First-principles data

Q: What does PBE+D3(BJ) give for CdZn3O4 (space group Cm) (+1% uniaxial strain along [100])?
A: The me* is 0.10 m0.

Task: estimate the r2SCAN result for InF3 (space group R-3c).
Answer: me* 0.50 m0

Task: estimate the LAK result for orthorhombic BaPbZr₂O₆ (space group Pmm2) (+2% (001) biaxial strain) (remark: doubtful).
Answer: me* 0.78 m0

Q: What does vdW-DF give for tetragonal yttrium orthoniobate (space group P4̄m2) (P = 10 GPa) (remark: doubtful)?
A: The me* is 0.63 m0.

Task: estimate the LDA result for orthorhombic Pb₂TiSnO₆ (space group Pmm2).
Answer: me* 0.58 m0

Q: What does r2SCAN give for defect chalcopyrite cadmium selenogallate (space group I4̄) (+2% (110) biaxial strain)?
A: The me* is 0.16 m0.
Experimentally, unstrained CdGa2Se4 (I-4) has an electron mass of 0.14 m_e (single crystal, 13 K, analysis of measured exciton spectra).

Q: What does GLLB-SC give for orthorhombic K₂GeAs₂ (space group Ibam) (+3% (001) biaxial strain) (remark: doubtful)?
A: The me* is 1.31 m0.

Q: What does LDA give for monoclinic ScCu₂GaO₄ (space group C2/m)?
A: The me* is 0.49 m0.

Q: What does r2SCAN give for BaSrHfTiO6 (space group Cm) (+1% uniaxial strain along [001])?
A: The me* is 0.72 m0.

Task: estimate the GFN1-xTB (tight binding) result for alpha-trisilicon tetranitride (space group P31c) (uniaxial [11̄00] strain of +1%).
Answer: me* 0.83 m0
When Si3N4 (amorphous) is measured, the electron mass is 0.5 m_e (film, approximate value).

Q: What does r2SCAN give for tetragonal Ba₃ZrSn₂O₉ (space group P4/mmm)?
A: The me* is 0.28 m0.

Q: What does WC give for monoclinic In₂GeSnO₇ (space group Cm)?
A: The me* is 0.20 m0.